Pb2CGe in R3m
functional: DFT (PBEsol)
electronic density of states near the Fermi level (within about 0.2 eV): 0.405 states/eV per atom
mean carrier speed at the Fermi energy: 8.665 10⁵ m/s

In4NPAs2 in R3m
functional: DFT (r2SCAN)
electronic density of states near the Fermi level (within about 0.2 eV): 0.078 states/eV per atom

RbFeCl3 in P63/mmc
functional: DFT (PBEsol)
electronic density of states near the Fermi level (within about 0.2 eV): 0.990 states/eV per atom
spin polarization around the Fermi energy: -100 %
max. atomic spin moment m_s: 3.463 μB
measured: ordered moment 2 μB (for Fe, 1.6 K, neutron powder diffraction)

Ag3Au5 in I4/mmm
functional: DFT (PBEsol)
remark: doubtful: the k-mesh, or the interpolation on it, may be too coarse
electronic density of states near the Fermi level (within about 0.2 eV): 0.282 states/eV per atom

alpha-elemental tin
functional: DFT (PBE)
electronic density of states near the Fermi level (within about 0.2 eV): 0.083 states/eV per atom
G_VRH: 20.41 GPa
Hill Young's modulus E_H: 51.62 GPa
elastic tensor component C11: 55.73 GPa
elastic tensor component C12: 26.93 GPa
elastic tensor component C44: 25.78 GPa
measured: C11 69 GPa (semiconducting form), C12 29.3 GPa (inelastic neutron scattering), C44 36.2 GPa (semiconducting form); Sn (tetragonal, I41/amd): shear modulus 18.4 GPa; Sn (β, I41/amd): Young's modulus 49.9 GPa (293 K)

WMo3N4 in P-6m2
functional: r²SCAN+rVV10
electronic density of states near the Fermi level (within about 0.2 eV): 0.323 states/eV per atom

AgZn3 in P-6m2, (0001) in-plane biaxial strain of +3.6%
functional: DFT (r2SCAN)
remark: doubtful
electronic density of states near the Fermi level (within about 0.2 eV): 0.237 states/eV per atom
mean carrier speed at the Fermi energy: 10.96 10⁵ m/s
total energy per atom referenced to zero strain: 19.23 meV atom⁻¹

ZrNbHf2Si4 in Pmmm, with the lattice vectors of ZrNbMo2Si4
functional: DFT (PBEsol)
electronic density of states near the Fermi level (within about 0.2 eV): 0.507 states/eV per atom